Within PBEsol, HgSr2Ge [P4/mmm, no. 123] (P4/mmm ordering, 33% unlike pairs) is found to have a calculated band-gap energy of 0.00 eV.

Within HSE06, orthorhombic magnesium silicon nitride [Pna21, no. 33] (under 6 GPa) is found to have a calculated band-gap energy of 5.89 eV. Experiment gives MgSiN2 (wurtzite-type superstructure, orthorhombic, Pna21) at ambient pressure a band gap of 5.6 eV (powder, X-ray absorption and emission spectroscopy).

Within PBE0@PBE, bismuth sulfochloride (BiSCl) [Pnma, no. 62] (fixed BiSBr cell) is found to have a calculated band-gap energy of 3.25 eV. As measured, unstrained BiSCl (Pnma) has a band gap of 1.89 eV (experimental value quoted from Springer Materials).

CuAl2SbSe2 [I-4m2] was studied in WC, where its calculated band-gap energy equals 0.16 eV.

C11b Cr2Al [I4/mmm] was studied in HSE06, where its calculated band-gap energy equals 0.00 eV.

Within vdW-DF-cx, HfBa2OS3 [Immm, no. 71] ((001) biaxial strain, ε = +0.5%) is found to have a calculated band-gap energy of 1.54 eV.

Ag3Y2LaMg3 [Amm2, no. 38] was studied in r²SCAN, where its calculated band-gap energy equals 0.00 eV.

Within HSE12, Sn2AgNi [P21/m, no. 11] (uniaxial [010] strain of -4.5%, laterally clamped) is found to have a calculated band-gap energy of 0.00 eV.

Within AM05, TiZr3Ca4O12 [P4/mmm, no. 123] (under 2 GPa) is found to have a calculated band-gap energy of 1.69 eV.

Hg2MgS3 [Cm, no. 8] (ordered Cm structure) was studied in r2SCAN0, where its calculated band-gap energy equals 2.18 eV.

Within LDA, GaNi7As2 [I4/mmm, no. 139] ((001) biaxial strain, ε = +2%) is found to have a calculated band-gap energy of 0.00 eV.

Within r²SCAN, AlWTiC [P-6m2, no. 187] (uniaxially strained by -1% along [1-100]) is found to have a calculated band-gap energy of 0.00 eV.

Within HSE06, Cr2SrKRbO8 [R3m, no. 160] ((0001) in-plane biaxial strain of +4.5%, no out-of-plane cell relaxation) is found to have a calculated band-gap energy of 4.49 eV.

Within GFN1-xTB (tight binding), B6As5Sb [Cm, no. 8] is found to have a calculated band-gap energy of 0.95 eV.

Within HSE12, scrutinyite (lead dioxide) is found to have a calculated band-gap energy of 0.46 eV. Experimentally, PbO2 (β, P42/mnm) has an optical gap of 1.7 eV.

Zr5N4 [R-3m, no. 166] (under 15 GPa) was studied in PBEsol, where its calculated band-gap energy equals 0.00 eV.